DFT (PBEsol) gives orthorhombic ordered TlCl$_{0.5}$I$_{0.5}$ [Amm2] (-4.5% uniaxial strain along [100]) (remark: without LO-TO splitting) a highest zone-center phonon of 115 cm-1.
PET-OMAD-S (machine-learned potential) predicts that orthorhombic ordered Ta$_{0.6}$Nb$_{0.4}$N [Amm2] (+1% biaxial strain in the (001) plane) has a volume of 11 Å³/atom.
rev-vdW-DF2 predicts that hexagonal FeSe (iron selenide) [P6$_{3}$mc] (remark: doubtful) has an energy relative to the P4/nmm structure of 343.8 meV/atom.
r2SCAN meta-GGA gives rhombohedral perovskite AlBiO$_{3}$ (-2.25% biaxial strain in the (0001) plane) a volume of 11 Å³/atom.
MEAM (force field) gives rhombohedral PtNi [R$\bar{3}$m] (+3% shear strain between [0001] and [11-20]) an energy relative to the unstrained cell of 2.703 meV/atom and a shear stress of 2.188 GPa.
rev-vdW-DF2 predicts that orthorhombic ReMoS$_{2}$Te$_{2}$ [Pmn2$_{1}$] has a density of states within about 0.4 eV of the Fermi level of 0.333 states/eV per atom.
DFT-LDA gives B2 W$_{0.5}$Mo$_{0.5}$ [Pm$\bar{3}$m] a volume of 15 Å³/atom.
MACE-MPA-0 (machine-learned potential) predicts that rhombohedral ScAlO$_{3}$ (scandium aluminate) [R3c] (+2.4% uniaxial strain along [11-20]) has a volume of 10 Å³/atom. As measured, unstrained ScAlO3 (Pnma) has a volume of 9.30 Å³/atom (293 K, diffraction).
DFT (PBEsol) predicts that tetragonal NbAlPb$_{2}$O$_{6}$ [P4/mmm] has a density of 8.622 g/cm³, a mean distance to the nearest neighbour of 2.083 Å, a lattice constant a of 3.944 Å, a lattice constant c of 7.804 Å and a mean distance from the Pb site to its 12 nearest neighbours of 2.786 Å.
DFT (PBEsol) gives rhombohedral Pt$_{3}$Mg$_{2}$O$_{8}$ [R$\bar{3}$m] (+2% biaxial strain in the (10-10) plane) a calculated smallest direct gap of 1.746 eV.
optB88-vdW predicts that trigonal TiAsCl [P3m1] (+1% biaxial strain in the (0001) plane) has a calculated band gap of 0.9 eV.
HSE06@PBE gives GeSi2O6 [C222] (+1% biaxial strain in the (001) plane, other dimensions held) a calculated band gap of 6.6 eV.